Computed values

1. NaCl-type lithium iodide, 4 GPa: r2SCAN+SOC volume 23.7 Å³ per atom; vs expt.: LiI (Fm-3m) at ambient pressure: volume = 27.00 Å³/atom (diffraction)
2. Os1 Te1 Ti1 (No. 216): GGA-PBEsol shear modulus (Hill average) 65.54 GPa, Young's modulus (Hill average) 174.9 GPa, elastic constant C11 259.9 GPa, elastic constant C12 134.1 GPa, elastic constant C44 67.38 GPa
3. Ga1 O3 Sc1 (No. 8), [001], [010] shear strain component = +5.4%: rev-vdW-DF2 calculated smallest direct gap 2.912 eV
4. YScBN3 (Imm2): GGA-PBEsol density 4.462 g/cm³, mean distance to the nearest neighbour 1.918 Å, lattice constant a 3.118 Å, lattice constant b 3.758 Å, lattice constant c 11.86 Å, mean distance from the B site to its 6 nearest neighbours 2.105 Å
5. O8 Si3 Sn1 (No. 143), +3% (0001) biaxial strain: r²SCAN calculated smallest direct gap 3.991 eV
6. SnPtS4 (P2/m), at 1 GPa: PBE+D3(BJ) calculated band gap 0.53 eV
7. BaTi2HfO6 (P4/mmm), at 8 GPa: GGA-PBEsol volume 11.2 Å³ per atom
8. Cd4 S1 Se2 Te1 (No. 6): GGA-PBEsol shear modulus (Hill average) 14.58 GPa, Young's modulus (Hill average) 39.89 GPa, Poisson's ratio (Hill average) 0.368, longitudinal speed of sound in a polycrystal 3.548 km/s, transverse speed of sound in a polycrystal 1.622 km/s
9. ferroelectric lithium tantalate, [11-20] axis strained uniaxially by -2%: GGA-PBEsol volume 10.4 Å³ per atom; vs expt.: unstrained LiTaO3 (R3c): volume = 10.56 Å³/atom (diffraction)
10. As4 C1 Cr4 Mo1 (No. 156): GGA-PBE calculated band gap 0.00 eV
11. Co2 Fe2 Ni1 (No. 160): DFT-LDA density of states within about 0.2 eV of the Fermi level 1.265 states/eV per atom, spin polarisation near the Fermi level -24.32 %, largest spin moment on one atom 2.288 μB
12. InAlS3 (R32): SevenNet-l3i5 (machine-learned potential) (remark: without LO-TO splitting) highest zone-center phonon 347 cm⁻¹